Simulation summary

PBE predicts that monoclinic ordered BaZn0.25Cd0.75OSe (space group Pm) has a V/N of 25 Å³ per atom.
PET-MAD-S 1.6 (machine-learned potential) gives orthorhombic ordered Cs0.5K0.5PbBr3 (space group Amm2) a V/N of 40 Å³ per atom.
PBE gives HfTiSi2 (space group P21/m) a V/N of 16 Å³ per atom.
PBEsol gives cubic YP (yttrium(III) phosphide) (space group Fm-3m) a V/N of 22 Å³ per atom. In experiments on it, the volume is 22.69 Å³/atom (diffraction).
PBE+D3 gives tetragonal ordered Cd0.5Hg0.5Te (space group P-4m2) a V/N of 35 Å³ per atom.
PBEsol gives hexagonal CoCu (space group P-6m2) a V/N of 11 Å³ per atom.
AM05 predicts that LiCa (space group P4/mmm) has a V/N of 31 Å³ per atom.
MACE-MPA-0 (machine-learned potential) predicts that rhombohedral Mg6O12SeTe (space group R-3) has a V/N of 11 Å³ per atom.
AM05 predicts that tetragonal As3Ca2Rb5 (space group I4/mmm) has a V/N of 36 Å³ per atom.
optB88-vdW gives orthorhombic ordered BiOCl0.75Br0.25 (space group Amm2) a V/N of 20 Å³ per atom.
EAM (force field) predicts that tetragonal AuPb4Pd (space group I422) (remark: doubtful: it relaxed to a cell whose proportions differ from the given one's by over 8%) has a V/N of 26 Å³ per atom.
AM05 gives hexagonal Bi3Na (space group P6_3/mmc) a V/N of 30 Å³ per atom.
PBE predicts that orthorhombic CoNiPtSi6 (space group Imm2) has a V/N of 14 Å³ per atom.
PBEsol gives tetragonal Ga2NP (space group P-4m2) a V/N of 15 Å³ per atom.
SevenNet-0+D3(BJ) (machine-learned potential) predicts that tetragonal GaO2Rb (space group I4_1/amd) has a V/N of 19 Å³ per atom.
PET-MAD-S 1.6 (machine-learned potential) gives hexagonal Co3Si (space group P6_3/mmc) a V/N of 10 Å³ per atom.